Calculated properties

When the (001) surface of NaSnF2Cl (P2_1/m) (slab thickness = 7.7 Å) is calculated with DFT (PBEsol), the calculated direct gap Eg,dir is 3.892 eV.
When the (100) surface of Rh3Pt7 (C2/m) (slab thickness = 13.7 Å) is calculated with r2SCAN meta-GGA, the work function is 4.86 eV.
When a neutral B interstitial in HfPt9Zn2 (P4/mmm) (24-atom cell, from the pure elements) is calculated with DFT (PBEsol), the ΔEf is -0.14 eV.
We ran r2SCAN meta-GGA on the (001) surface of Ti2Nb3N5 (C2/m) (4.8 Å film) and found that its DOS within ~0.2 eV of EF is 0.488 states/eV per atom.
When Cd2Ge2P3As (C2) is calculated with HSE06 hybrid DFT, the calculated bandgap energy is 1.39 eV.
We ran DFT (PBEsol) on neutral Lu_i in Lu2ZnO4 (C2/m) (supercell size: 28 atoms, reference: pure elements) and found that its ΔEf is -0.94 eV.
We ran r2SCAN meta-GGA on Pt5Cu (Pm) and found that its average volume per atom is 14.9 A^3/atom.
When the (001) surface of Ba4PbAt4 (C2/m) (slab thickness = 10.6 Å) is calculated with TM, the VBM depth below vacuum is 3.25 eV.
We ran r2SCAN meta-GGA on TaBi6O12 (R-3) and found that its lattice parameter a is 10.33 Å and its cell parameter along the c axis is 9.457 Å.
When Pb substituting for Sc in Sc2C (P-3m1) (1 in 18) is calculated with TM (remark: doubtful: it includes the strain energy of another functional's geometry), the substitution energy is 1.59 eV.
We ran DFT (PBEsol) on Zn_Ni (5-fold site) in Sr2MnNi3Ge4 (C222) (1 out of 9) (remark: doubtful: it relaxed to a cell whose proportions differ from the given one's by over 8%) and found that its DOS within ~0.4 eV of EF is 0.598 states/eV per atom, its spin polarization near the Fermi level is 0.85 %, its total spin moment ms of the cell is 7.036 μB and its largest local spin magnetic moment μ_spin is 2.789 μB.
We ran PET-MAD-S 1.6 (machine-learned potential) on neutral Ge_Ga in PtGaGe (F-43m) (supercell size: 24 atoms, reference: pure elements) and found that its ΔEf is 0.41 eV.
When Zn2Si33C35 (P1) (close pair) is calculated with PET-OMat-S (machine-learned potential), the energy change ΔE on forming the pair from isolated defects is 0.129 eV.
When the (110) surface of Cs2TiF6 (Fm-3m) (slab thickness = 9.5 Å) is calculated with DFT (PBEsol), the surface energy σ is 0.13 J/m^2.
We ran HISS on the (110) surface of B2PAs (I-42d) (slab thickness = 11.5 Å) and found that its VBM depth below vacuum is 6.16 eV.
When Sc2Ni6B (Fm-3m) is calculated with PET-OMat-S (machine-learned potential), the formation energy per atom is -0.52 eV atom⁻¹.
We ran DFT (PBEsol) on CsCl-type CoSi (Pm-3m) and found that its DOS within ~0.4 eV of EF is 0.687 states/eV per atom, its spin polarization near the Fermi level is -36.13 % and its largest local spin magnetic moment μ_spin is 0.494 μB.
When the (100) surface of BaNiGa3 (I4mm) (slab thickness = 6.6 Å) is calculated with GAM (remark: doubtful: it includes the strain energy of another functional's geometry), the surface energy σ is 0.60 J/m^2.
We ran HISS on a 2D sheet of SnSSe (C2/c) (1L nanosheet) and found that its calculated bandgap energy is 2.14 eV. Experiment gives SnSSe (alloy, P-3m1) a band gap of 1.59 eV (nanostructure, diffuse reflectance).
When Cd_Zn (14-fold site) in NbCu2Zn3 (P4/mmm) (1 out of 12) is calculated with HSE06 hybrid DFT, the DOS within ~0.4 eV of EF is 0.287 states/eV per atom.
We ran DFT (PBEsol) on Si substituting for N (site 3 of 4) in Ga3N2P (Cm) (1 in 12) (remark: doubtful) and found that its total spin moment ms of the cell is 0.290 μB and its largest local spin magnetic moment μ_spin is 0.054 μB.
When Zn substituting for Cu in UAuCu4 (F-43m) (6.25% Zn) is calculated with HSE06 hybrid DFT (remark: not the ground state), the DOS within ~0.4 eV of EF is 0.355 states/eV per atom, the spin polarization near the Fermi level is -5.02 %, the total spin moment ms of the cell is 9.073 μB and the largest local spin magnetic moment μ_spin is 1.997 μB.
We ran PET-MAD-S 1.6 (machine-learned potential) on Pb_Ga (next to 3 Cu and 3 Ni) in Zr2Ni3CuGa2 (P3m1) (1 out of 8) and found that its substitution energy is 1.25 eV.
When a sheet of TiSnPtS6 (Cm) (1 layer) is calculated with r²SCAN+SOC (remark: doubtful), the electron band mass is 0.62 m_e.